{"compound": "InAl4P4Sb", "space_group": "I-4, #82", "method": "GFN1-xTB (tight binding)", "elastic stiffness constant C44 [GPa]": 39.67, "max. Γ phonon freq. (computed cell) [cm-1]": 427.1, "alloy formation enthalpy from the I-4 parent compounds In5P4Sb and Al5P4Sb [meV/atom]": -171.5, "VRH Poisson's ratio": 0.320, "theoretical Vickers hardness (Hv, empirical model) [GPa]": 4.508, "longitudinal sound speed in the polycrystalline material [km s⁻¹]": 5.732}
{"compound": "MgScIrNi", "space_group": "F-43m", "method": "r2SCAN meta-GGA", "elastic stiffness constant C44 [GPa]": 77.99, "VRH Poisson's ratio": 0.331, "longitudinal sound speed in the polycrystalline material [km s⁻¹]": 4.876, "vt (polycrystal) [km s⁻¹]": 2.451, "θD^el [K]": 330.0}
{"compound": "In6PSb5", "space_group": "P3m1", "method": "GGA-PBEsol", "elastic stiffness constant C44 [GPa]": 17.19, "VRH Poisson's ratio": 0.299, "theoretical Vickers hardness (Hv, empirical model) [GPa]": 3.125, "longitudinal sound speed in the polycrystalline material [km s⁻¹]": 3.601, "vt (polycrystal) [km s⁻¹]": 1.928, "θD^el [K]": 199.8}
{"compound": "Cd5S4Te", "space_group": "R3m, #160", "method": "GGA-PBEsol", "elastic stiffness constant C44 [GPa]": 13.26, "VRH Poisson's ratio": 0.371, "longitudinal sound speed in the polycrystalline material [km s⁻¹]": 3.852, "vt (polycrystal) [km s⁻¹]": 1.746, "θD^el [K]": 196.8}
{"compound": "chalcopyrite copper indium diselenide", "method": "GGA-PBEsol", "elastic stiffness constant C44 [GPa]": 31.97, "VRH Poisson's ratio": 0.341, "longitudinal sound speed in the polycrystalline material [km s⁻¹]": 4.009, "vt (polycrystal) [km s⁻¹]": 1.971, "θD^el [K]": 228.1, "measured": "Poisson's ratio = 0.35 (polycrystal, 295 K, from pulse-echo speeds of sound), longitudinal speed of sound = 4.143 km/s (polycrystal, 295 K, ultrasonic pulse-echo), transverse speed of sound = 2.1 km/s (diamond-like, literature experiment), Debye temperature = 222 K"}
{"compound": "Ti4Ga3", "space_group": "P6/mmm", "method": "SevenNet-0 (machine-learned potential)", "elastic stiffness constant C44 [GPa]": 43.98, "VRH Poisson's ratio": 0.333, "longitudinal sound speed in the polycrystalline material [km s⁻¹]": 5.562, "vt (polycrystal) [km s⁻¹]": 2.782, "θD^el [K]": 365.2}
{"compound": "SnPtScLi", "space_group": "F-43m, #216", "method": "GGA-PBEsol", "elastic stiffness constant C44 [GPa]": 95.19, "VRH Poisson's ratio": 0.269, "longitudinal sound speed in the polycrystalline material [km s⁻¹]": 4.726, "vt (polycrystal) [km s⁻¹]": 2.657, "θD^el [K]": 344.3}
{"compound": "Rb3WO3F3", "space_group": "R3", "method": "CHGNet 0.3.0+D3(BJ) (machine-learned potential)", "elastic stiffness constant C44 [GPa]": 12.94, "VRH Poisson's ratio": 0.346, "longitudinal sound speed in the polycrystalline material [km s⁻¹]": 3.155, "vt (polycrystal) [km s⁻¹]": 1.530, "θD^el [K]": 190.8}